r2SCAN+SOC predicts that ScZrN (P-6m2, no. 187) (+1.5% equibiaxial strain in (11-20)) has a volume of 16.3 Å³ per atom. HSE12s gives Ti3Cu2NiGaAl2 (Amm2) a volume of 14.2 Å³ per atom. DFT-HSE06 predicts that La3Te2S (P-3m1, no. 164) has a volume of 30.6 Å³ per atom. optB88-vdW gives Au3SnBi2 (I4/mmm, no. 139) a volume of 26.4 Å³ per atom. As measured, Zn2GeO4 (R-3) has a volume of 13.41 Å³/atom (diffraction). DFT (LDA) predicts that Zn2GeO4 (Imma, no. 74) has a volume of 10.2 Å³ per atom. Experiment gives MnAlGe (P4/nmm) at ambient pressure a volume of 15.15 Å³/atom (diffraction). r2SCAN+rVV10 predicts that C38-type MnAlGe (at 15 GPa) has a volume of 13.3 Å³ per atom. DFT-HSE06 predicts that MgYGaGe2 (P3m1, no. 156) has a volume of 21.8 Å³ per atom. HSE06+D3(BJ) predicts that SiS (Cmc21) has a volume of 21.3 Å³ per atom.